DFT results

crystal & symmetry & system & functional & remark & result & measured \\
\hline
Al₂O₆SrZr & No. 123 & under 4 GPa & r2SCAN meta-GGA & - & atomic volume 9.8 Å3/atom & - \\
ordered In₀.₇₅Al₀.₂₅As & No. 160 & -1.5% biaxial strain parallel to (0001) & DFT (PBE) & - & atomic volume 27.4 Å3/atom & - \\
Zn2SiO4 & I-42d & -0.75% biaxial strain in the (001) plane & r2SCAN meta-GGA & - & a 6.971 Å; lattice constant c 6.518 Å; calculated density 4.673 g/cc; average distance from each atom to its closest neighbor 1.730 Å; d_min(Si–first shell) 1.638 Å; longest Si–X distance (X = first-shell neighbor) 1.638 Å & unstrained Zn2SiO4 (I-42d): a = 7.007, c = 6.464 Å (diffraction structure refinement); unstrained Zn2SiO4 (willemite, R-3): density 4 g/cm³ \\
Au₂Mn & No. 139 & -3% biaxial strain parallel to (001) & DFT (PBEsol) & doubtful & lattice constant c 9.086 Å; longest Mn–X distance (X = first-shell neighbor) 3.108 Å & unstrained Au2Mn (body-centred tetragonal, I4/mmm): c = 8.75 Å \\
Ru₂TaTi & No. 225 & - & DFT-LDA & doubtful & density of states N(E) averaged over approximately E_F ± 0.2 eV 0.802 states/eV per atom & - \\
AlCuTi₂ & No. 123 & in the unit cell of Pt₂CuAl & DFT (PBEsol) & - & theoretical bandgap energy 0.00 eV & - \\
Cl₃K₂Na & No. 139 & - & DFT (PBE) & - & electron band mass 0.45 m_0 & - \\
La₃N₃O₄Ti₂ & No. 119 & - & LAK & - & electron band mass 0.55 m_0 & - \\
Y2GaInN4 & R3m & on the lattice of Y2ScInN4 & DFT (PBE) & - & hole conductivity effective mass (directional harmonic mean) 0.627 m_0 & - \\
Ga2O3 & R3m & - & MACE-MPA-0 (machine-learned potential) & - & ΔE_f -1.93 eV/atom & Ga2O3 (C2/m): formation enthalpy -259.9 kcal/mol (298 K) \\
TiSiO₄ (titanium orthosilicate) & No. 65 & +0.5% biaxial strain parallel to (010) & rigid-ion Morse (force field) & - & lowest q = 0 optical phonon frequency ν_opt (minus sign if imaginary) -55.95 cm⁻¹ & - \\
TaWMo2Se8 & P-6m2 & - & PBE+D3(BJ) & - & atomic volume 20.2 Å3/atom & - \\